{"formula": "Ga2AlP2Sb", "sg": "I-4m2", "case": "on the lattice of Ga2AlAs2Sb", "xc": "GGA-PBE", "remark": "doubtful: the gap is so narrow that the bands may be crossed or inverted", "calculated lowest direct band-gap energy E_dir [eV]": 0.128}
{"formula": "GeSb2Se4", "case": "sheet, -2% uniaxial strain in its plane, at right angles to a shortest lattice vector", "xc": "GGA-PBE", "remark": "doubtful", "ionization potential [eV]": 4.77}
{"formula": "Co", "sg": "Fd-3m, No. 227", "xc": "GGA-PBE", "density of states within about 0.2 eV of the Fermi energy [states/eV per atom]": 1.097, "spin polarization near the Fermi level [%]": -74.54, "highest spin moment of any atom [μ_B]": 1.895, "observed": "Co (P63/mmc): ordered moment 1.71 μB (powder, for Co)"}
{"formula": "Si4C3Ge", "sg": "P3m1", "xc": "optB88-vdW", "heat of formation [eV atom⁻¹]": 0.03}
{"formula": "ZnSe", "sg": "Fm-3m", "xc": "DFT-LDA", "density of states within about 0.2 eV of the Fermi energy [states/eV per atom]": 0.343, "mean carrier speed at the Fermi energy [10⁵ m/s]": 5.317}
{"formula": "Ga₂TeS", "sg": "P-6m2, No. 187", "case": "biaxial ε∥ = +1.5%, (0001) plane", "xc": "r2SCAN+rVV10", "min. optical phonon freq. at Γ (imag. as negative) [cm-1]": 17.65}
{"formula": "D03 GaFe₃", "sg": "Fm-3m, No. 225", "xc": "DFT-LDA", "density of states within about 0.2 eV of the Fermi energy [states/eV per atom]": 0.839, "mean carrier speed at the Fermi energy [10⁵ m/s]": 2.542, "spin polarization near the Fermi level [%]": -40.98, "highest spin moment of any atom [μ_B]": 2.400, "observed": "ordered moment 2.18 μB (for Fe, 298 K, site D)"}
{"formula": "NbTaAsP", "sg": "Imm2, No. 44", "case": "uniaxial ε_[010] = +1.6%, ε⊥ = 0", "xc": "r2SCAN+rVV10", "calculated energy band gap [eV]": 0.00}
{"formula": "MnP-type NiSi", "case": "biaxial ε∥ = +1.6%, (001) plane", "xc": "GGA-PBEsol", "cell volume per atom [Å^3/atom]": 12.0, "observed": "unstrained NiSi (Pnma): volume 12.09 Å³/atom (diffraction)"}
{"formula": "AlScP₂", "sg": "P3m1, No. 156", "xc": "r²SCAN", "calculated energy band gap [eV]": 1.98}
{"formula": "InLiPCl", "sg": "P2/m, No. 10", "case": "at a pressure of 3 GPa", "xc": "GGA-PBEsol", "remark": "doubtful", "density of states within about 0.4 eV of the Fermi energy [states/eV per atom]": 0.195}
{"formula": "Pt₃Ti₃GeSi₂", "sg": "P-62m, No. 189", "case": "biaxial ε∥ = +2%, (0001) plane", "xc": "GGA-PBEsol", "cell volume per atom [Å^3/atom]": 15.2}
{"formula": "GaIn₃Cu₄O₈", "sg": "P2/m, No. 10", "case": "at a pressure of 3 GPa", "xc": "GGA-PBEsol", "unit-cell parameter a [angstrom]": 5.539, "lattice parameter b [angstrom]": 3.189, "c-axis length [angstrom]": 11.50, "D_calc [g/cm³]": 6.507, "average nearest-neighbor distance [angstrom]": 1.894, "shortest center-to-vertex distance in the Ga coordination polyhedron [angstrom]": 1.983}
{"formula": "Cr₈ZnMn₃O₁₆", "sg": "C222, No. 21", "xc": "PBE+U", "total magnetic moment per atom [μ_B/atom]": 0.18}
{"formula": "AgAlO2", "sg": "R-3m", "xc": "DFT-LDA", "min. optical phonon freq. at Γ (imag. as negative) [cm-1]": -74.24, "⟨ε∞⟩": 5.588, "directionally averaged long-wavelength refractive index": 2.364, "optical birefringence (extraordinary minus ordinary)": 0.234}
{"formula": "Ru2IrAg", "sg": "Pmm2", "case": "-0.5% biaxial strain in the (001) plane", "xc": "GGA-PBEsol", "cell volume per atom [Å^3/atom]": 14.3}
{"formula": "SnTiPb₂O₆", "sg": "Amm2, No. 38", "xc": "MACE-MPA-0 (machine-learned potential)", "remark": "without LO-TO splitting", "ω_max(Γ) [cm-1]": 735}
{"formula": "Ti₃HfSi₃Ge", "sg": "Pm, No. 6", "xc": "PET-OMAD-S (machine-learned potential)", "cell volume per atom [Å^3/atom]": 15.4}
{"formula": "AlGaN₂", "sg": "Cm, No. 8", "case": "biaxial ε∥ = +1%, (100) plane", "xc": "PBE0@PBE", "calculated lowest direct band-gap energy E_dir [eV]": 4.816}
{"formula": "cubic ZrBaO₃", "xc": "MACE-MPA-0 (machine-learned potential)", "remark": "without LO-TO splitting", "ω_max(Γ) [cm-1]": 477, "observed": "highest zone-centre phonon 516 cm⁻¹ (cubic perovskite, single crystal, infrared reflectivity with Kramers-Kronig analysis)"}
{"formula": "Sc6InN7", "sg": "Immm", "case": "-4.5% uniaxial strain along [010]", "xc": "GGA-PBE", "unit-cell parameter a [angstrom]": 3.258, "lattice parameter b [angstrom]": 4.342, "c-axis length [angstrom]": 22.77, "D_calc [g/cm³]": 4.976, "average nearest-neighbor distance [angstrom]": 2.171, "shortest center-to-vertex distance in the In coordination polyhedron [angstrom]": 2.171}
{"formula": "Al₄SbP₃", "sg": "P-43m, No. 215", "xc": "GGA-PBEsol", "heat of formation [eV atom⁻¹]": -0.41}
{"formula": "SnNbTe4", "sg": "P-6m2", "case": "at 4 GPa", "xc": "r2SCAN+rVV10", "density of states within about 0.2 eV of the Fermi energy [states/eV per atom]": 0.824}
{"formula": "SnSi₄Ge₅", "sg": "I-4, No. 82", "case": "uniaxial strain ε = +0.5% along [001]", "xc": "GFN1-xTB (tight binding)", "hole eff. mass (directional harmonic avg.) [m_0]": 0.167, "E_strain [meV atom⁻¹]": 0.135, "applied uniaxial stress (σ > 0 for tension) [GPa]": 0.358}
{"formula": "Ti₂SSe₃", "case": "two-dimensional crystal, uniaxial ΔL/L0 = -1.5% along the in-plane direction orthogonal to a shortest lattice vector", "xc": "PET-OMAD-S (machine-learned potential)", "E_strain [meV atom⁻¹]": 1.367, "uniaxial stress as force per unit width (positive for tension) [N/m]": -0.872}
{"formula": "HfSiC₂", "sg": "P6₃mc, No. 186", "xc": "SevenNet-l3i5+D3(BJ) (machine-learned potential)", "bulk modulus [GPa]": 165}
{"formula": "AuCu3-type In₃Sc", "sg": "Pm-3m, No. 221", "case": "biaxial ε∥ = -1%, (001) plane", "xc": "GGA-PBEsol", "D_calc [g/cm³]": 7.428, "average nearest-neighbor distance [angstrom]": 3.115, "shortest center-to-vertex distance in the In coordination polyhedron [angstrom]": 3.115, "first-shell In bond distance (max.) [angstrom]": 3.143, "strain perpendicular to the (001) plane [%]": 0.771}
{"formula": "HgMg3S3Se", "sg": "P3m1", "xc": "GGA-PBE", "θD from the mean sound velocity [K]": 246.1}
{"formula": "SnZrBa₂O₆", "sg": "P4/mmm, No. 123", "xc": "GGA-PBE", "cell volume per atom [Å^3/atom]": 14.8}
{"formula": "1T-SnSe₂", "sg": "P-3m1, No. 164", "case": "uniaxial strain ε = -2.25% along [1-100]", "xc": "PBE+D3(BJ)", "calculated lowest direct band-gap energy E_dir [eV]": 1.009, "observed": "unstrained SnSe2 (CdI2 type, P-3m1): smallest direct gap 1.97 eV (single crystal, 77 K, allowed direct transitions, optical absorption edge)"}
{"formula": "CsAsF₆", "sg": "R-3, No. 148", "xc": "HSE", "calculated energy band gap [eV]": 7.86}
{"formula": "3R-MoSe₂", "case": "+2% biaxial strain parallel to (0001), zero out-of-plane strain", "xc": "DFT-LDA", "calculated energy band gap [eV]": 0.71, "observed": "MoSe2 (R3m): optical gap 1.54 eV (nanostructure, 1 layer, photoluminescence)"}